{"compound": "inverse Heusler Fe₂CoGa", "measured": "Fe2CoGa (Fm-3m): volume = 11.99 Å³/atom (diffraction)", "method": "vdW-DF-cx", "average volume per atom [A^3/atom]": 11.3}
{"compound": "rock-salt strontium monotelluride", "space_group": "Fm3̄m, No. 225", "method": "LDA", "elastic constant C33 [GPa]": 96.4, "elastic constant C44 [GPa]": 15.6, "elastic constant C66 [GPa]": 15.6}